Calculated properties

We ran r²SCAN on FeCoP (P4/nmm) and found that its largest atomic moment is 2.43 μB, its magnetisation is 0.00 T, its size of the spin polarisation at Fermi level is 0.0 % and its lead of parallel spins over the best other order is -14.2 meV per magnetic atom.
When Fe$_3$Co$_6$Ge$_3$O$_{16}$ (R3m) is calculated with r2SCAN+U (remark: the magnetic order is undecided), the largest atomic moment is 3.92 μB, the magnetisation is 0.88 T and the lead of parallel spins over the best other order is -68 meV per magnetic atom.
We ran HSE on K2CoF6 (Fm-3m) and found that its largest atomic moment is 0.92 μB, its magnetisation is 0.00 T and its lead of parallel spins over the best other order is 0.0 meV per magnetic atom.
When RuKO$_3$ (R$\bar{3}$) is calculated with HSE, the largest atomic moment is 1.54 μB and the magnetisation is 0.00 T.
We ran r²SCAN on Cu$_4$AsO$_8$ (R3m) and found that its largest atomic moment is 0.96 μB, its magnetisation is 0.00 T and its lead of parallel spins over the best other order is -20 meV per magnetic atom.
When CrNd$_2$N$_3$ (Immm) is calculated with r²SCAN (remark: 4f moments left out), the largest atomic moment is 2.05 μB, the magnetisation is 0.00 T, the size of the spin polarisation at Fermi level is 0.0 % and the lead of parallel spins over the best other order is -187 meV per magnetic atom.
We ran GGA-PBE on Fe2MoO6 (I4122) and found that its largest atomic moment is 3.00 μB, its magnetisation is 0.00 T and its lead of parallel spins over the best other order is -484 meV per magnetic atom.
We ran r2SCAN+U on Mn$_2$AlO$_6$P (C2) and found that its largest atomic moment is 4.17 μB, its magnetisation is 0.00 T and its lead of parallel spins over the best other order is -20.1 meV per magnetic atom.
When FeNaF$_3$ (Cmcm) is calculated with r²SCAN, the largest atomic moment is 3.44 μB, the magnetisation is 0.00 T and the lead of parallel spins over the best other order is -16 meV per magnetic atom. Experiment gives FeNaF3 (Pnma) an ordered moment of 4.242 μB (for Fe, powder neutron diffraction).
When Ba2CoPtO6 (Amm2) is calculated with r2SCAN+U (remark: the magnetic order is undecided), the largest atomic moment is 2.91 μB, the magnetisation is 0.42 T, the size of the spin polarisation at Fermi level is 86 % and the lead of parallel spins over the best other order is 1 meV per magnetic atom.
We ran r2SCAN+U on VMn$_4$O$_5$ (Immm) and found that its largest atomic moment is 4.25 μB.
We ran r²SCAN on CoNiO$_2$ (R$\bar{3}$m) and found that its largest atomic moment is 2.50 μB, its magnetisation is 0.32 T and its lead of parallel spins over the best other order is -135 meV per magnetic atom.